copper niobate [P-1]
functional: DFT-r2SCAN
remark: not the ground state
polycrystalline longitudinal sound velocity: 5.932 km/s
shear sound speed (polycrystalline): 3.206 km/s
θD from elastic constants: 460.2 K

ordered Sr0.5Ca0.5Br2 [Cmmm], constrained to the SrCaCl4 lattice
functional: r2SCAN+SOC
theoretical minimum vertical band gap: 5.121 eV

ordered Cd0.6Hg0.4Te [R3m]
functional: DFT (LDA)
remark: doubtful: it includes the strain energy of another functional's geometry
formation energy: -0.25 eV atom⁻¹

CdO2SSeZn3 [P1]
functional: SevenNet-0 (machine-learned potential)
formation energy: -0.96 eV atom⁻¹

Al4AsB2P5 [P3m1]
functional: DFT-PBEsol
remark: doubtful
static dielectric constant κ: 11.2

Mg3RhGa2 [Immm], -1% uniaxial strain along [100]
functional: DFT-r2SCAN
remark: without LO-TO splitting
highest Γ-point phonon frequency: 297 cm⁻¹

β-selenium dioxide
functional: TPSS
theoretical minimum vertical band gap: 4.106 eV

Fe2Pd2ScZr3 [I4mm]
functional: vdW-DF-cx
remark: doubtful: it includes the strain energy of another functional's geometry
formation energy: -0.47 eV atom⁻¹

Fe4NbRu [F-43m]
functional: TPSS
average DOS within approximately ±0.2 eV of the Fermi level: 1.206 states/eV per atom
spin polarization near EF: -18.51 %
maximum site-projected spin moment: 1.992 μB

Ba2H2Se [I4/mmm]
functional: PET-OMat-S+D3(BJ) (machine-learned potential)
average volume per atom: 23.9 Å³/atom

Au4GaLa2SnZn2 [C222]
functional: DFT-PBEsol
average bond length from Sn to its 4 closest atoms: 2.714 angstrom

AcGaLi2SSe3 [Cm]
functional: DFT-PBEsol
theoretical band gap Eg: 1.89 eV

AsP3Se2Te4 [Cm]
functional: SCAN+rVV10
average volume per atom: 25.6 Å³/atom

CdSe2Sn [P4/mmm], constrained to the CdHgSe2 lattice
functional: HSEsol
remark: without LO-TO splitting
highest Γ-point phonon frequency: 153 cm⁻¹

Ag2Br2Cl2Hg [C2]
functional: DFT-HSE06
theoretical minimum vertical band gap: 2.551 eV

CuGaHg2Te4 [I-4]
functional: DFT-r2SCAN
average volume per atom: 31.1 Å³/atom

Hf2S2Se2Te2Zr [C2/m]
functional: rVV10
average DOS within approximately ±0.4 eV of the Fermi level: 0.203 states/eV per atom
ΔE_mix vs. C2/m Hf2ZrS2Se4 and C2/m Hf2ZrS2Te4: 0.761 meV per atom

Ag2BaF2MgTe2 [P4mm]
functional: DFT-r2SCAN
remark: doubtful
mean electronic dielectric constant ε∞: 7.107
long-wavelength index of refraction (isotropic average): 2.666

ordered GaAs0.25Sb0.75 [Pmm2]
functional: DFT-HSE06
theoretical band gap Eg: 0.59 eV
expt.: GaAs0.25Sb0.75 (alloy, F-43m): band gap = 0.68 eV (polycrystal, 300 K, optical)

In3Sn [Pm-3m]
functional: DFT (LDA)
average volume per atom: 25.0 Å³/atom

B1 zirconium nitride
functional: DFT (LDA)
average volume per atom: 11.6 Å³/atom
expt.: volume = 11.99 Å³/atom (diffraction)

NaLaSn2O6 [R3], on the lattice of NaLaTi2O6
functional: DFT-HSE06
remark: without LO-TO splitting
highest Γ-point phonon frequency: 898 cm⁻¹

Br2ClSb [P1]
functional: HSE06+D3(BJ)
theoretical minimum vertical band gap: 3.801 eV

ordered Zr0.25Ti0.25Hf0.5O2 [Immm]
functional: PET-OMAD-S (machine-learned potential)
κl,avg (300 K): 7.236 W/m·K
directionally averaged lattice thermal conductivity at 300 K without isotope scattering: 7.259 W/m·K